At the PBE+D3(BJ) level, a nanosheet of orthorhombic CeLaTe6 (space group Amm2, No. 38) (thickness 1 layer) shows a work function Φ of 4.8 eV.
According to revPBE, CuAl2-type AgIn2(101) surface (8.7-Å-thick slab) has a work function Φ of 3.8 eV.
At the PBE level, orthorhombic Mn2RuGe(100) surface (space group Ama2, No. 40) (4.1-Å-thick slab) shows a work function Φ of 4.6 eV.
According to PBE, rhombohedral AgBiS2(11-20) surface (space group R-3m, No. 166) (6.1-Å-thick slab) has a work function Φ of 4.5 eV.
According to PBE, the (11-20) surface of NbSiC2 (space group P3m1) (6.4 Å film) has a work function Φ of 4.0 eV.
At the PBE+D3 level, a neutral missing Cu atom (v_Cu) in a sheet of CuAl2S4 (periodic cell with 28 atoms) (remark: doubtful) shows a work function Φ of 5.3 eV.
According to PBEsol, orthorhombic Ta2WMoSi8(010) surface (space group Cmm2, No. 35) (4.0-Å-thick slab) has a work function Φ of 4.5 eV.
At the PBE level, FeB-type TiSi(100) surface (13.1-Å-thick slab) shows a work function Φ of 2.9 eV.
Experimentally, NbSe2 (P63/mmc) has a work function of 5.9 eV. At the PBEsol level, a nanosheet of 4H-NbSe2 (space group P-6m2, No. 187) (5L) shows a work function Φ of 5.6 eV.
At the LDA level, the (110) surface of VCoSi (space group F-43m) (3.8 Å film) shows a work function Φ of 4.6 eV.
At the PBEsol level, the (11-20) surface of InGaN2 (space group R-3m) (6.3 Å film) shows a work function Φ of 4.7 eV.
According to revPBE, CsCl-type LiAg(110) surface (space group Pm-3m, No. 221) (11.2-Å-thick slab) has a work function Φ of 3.2 eV.